{"compound": "ZnBeSe2 (11-20)", "space_group": "P3m1, trigonal", "system": "3.9 Å thick film", "method": "HSE06@PBE", "calculated smallest valence-to-conduction band gap at the same k-point [eV]": 4.300}
{"compound": "SnGeCSi2", "space_group": "Cm, monoclinic", "method": "MS2", "remark": "doubtful: it includes the strain energy of another functional's geometry", "alloy formation enthalpy from the Cm parent compounds SnGe2Si2 and SnC2Si2 [meV atom⁻¹]": 76.64}
{"compound": "TaMoSe4", "space_group": "P-6m2", "system": "neutral O interstitial, 24-atom cell", "method": "PBE+D3(BJ)", "maximum host-atom displacement Δr_max [Å]": 0.490}
{"compound": "Na3LiH4", "space_group": "Pm-3m", "method": "PW91", "transverse sound velocity vt of the polycrystalline aggregate [km/s]": 4.138, "Debye temperature (elastic) [K]": 577.1}
{"compound": "aurostibite (gold diantimonide)", "method": "PET-OMat-S (machine-learned potential)", "volume per atom [A^3/atom]": 26, "expt.": "volume = 24.60 Å³/atom (diffraction)"}
{"compound": "Al4SbAs3", "space_group": "P-43m, cubic", "method": "PBE", "reciprocal of the direction-averaged inverse hole effective mass [m_e]": 0.192, "G_VRH [GPa]": 36.37, "isotropic Young's modulus in the Voigt–Reuss–Hill (VRH) scheme [GPa]": 91.25, "ω_max(Γ) of the simulation cell [cm⁻¹]": 376.1, "alloy formation enthalpy from the F-43m parent compounds AlAs and AlSb [meV atom⁻¹]": 26.58}
{"compound": "GaLi2PTe", "system": "(110) slab, slab thickness of about 10 Å, surface indexed in the ordered cell", "method": "revPBE", "work function [eV]": 4.4}
{"compound": "SnTiSe4", "space_group": "P21/m, monoclinic", "method": "LDA", "remark": "doubtful: it includes the strain energy of another functional's geometry", "heat of formation [eV per atom]": -0.7}
{"compound": "SnGeSSe3", "space_group": "P3m1, trigonal", "system": "Ta substituting for Sn (Ta_Sn), biaxial ε∥ = -1.6% on (0001), doping level 1/4", "method": "SevenNet-l3i5+D3(BJ) (machine-learned potential)", "substitution energy [eV]": -1.8}
{"compound": "GeSiO4", "space_group": "C2221", "system": "Bi substituting for Ge, 1 in 4", "method": "PBEsol", "substitution energy [eV]": 3.4}
{"compound": "Ti2Hf2CN3", "space_group": "R3m, rhombohedral", "system": "neutral Ti vacancy (V_Ti) (next to 3 C and 3 N), supercell of 32 atoms", "method": "LDA", "DOS within ~0.4 eV of EF [states/eV per atom]": 0.300}
{"compound": "zincblende carborundum", "system": "neutral Si vacancy (V_Si), Si-rich case, periodic cell with 54 atoms", "method": "revPBE", "remark": "doubtful: it includes the strain energy of another functional's geometry", "E_form [eV]": 7.2}